First-principles data

Compound & Symmetry & Case & lab value & Functional & Remark & Result \\
\hline
Al3BAs4 & Amm2 & - & - & r²SCAN & - & highest zone-centre vibration of the computed cell 537.1 cm⁻¹ \\
TaRhPtPd & #119 & - & - & LDA & - & volume 14.6 Å³/atom \\
Li$_2$O (dilithium oxide) & #225 & uniaxial strain ε = +4.5% along [111] & - & GGA-PBEsol & doubtful & lattice thermal conductivity across the c axis at 300 K 16.21 W/(m K) \\
Sc$_2$O$_2$S (scandium oxysulphide) & #164 & - & Sc2O2S (P63/mmc): volume = 13.43 Å³/atom (diffraction) & LDA & - & volume 12.8 Å³/atom \\
Ta$_3$WCo$_2$ & #42 & -1.5% equibiaxial strain in (001) & - & EAM (force field) & - & volume 15.0 Å³/atom \\
zinc-blende indium mononitride & - & - & electron mobility = 220 cm²/(V s) (zincblende, 300 K); InN (wurtzite, P63mc): hole mobility = 30 cm²/(V s) (300 K) & PBEsol on HSE06 bands with spin–orbit coupling & - & electron mobility at 300 K (mean over directions) 11290 cm²/(V s); electron mobility at 300 K (in the strained plane, on average) 11290 cm²/(V s); electron mobility at 300 K (normal to the strained plane) 11290 cm²/(V s); hole mobility at 300 K (mean over directions) 96.42 cm²/(V s); hole mobility at 300 K (in the strained plane, on average) 96.42 cm²/(V s); hole mobility at 300 K (normal to the strained plane) 96.42 cm²/(V s) \\
Sn2S3Se & Ima2 & -3% biaxial strain in the (001) plane & - & r²SCAN & - & volume 23.5 Å³/atom \\
Al$_4$SnSb & #123 & - & - & HSE & without LO-TO splitting & highest zone-center phonon 273 cm-1 \\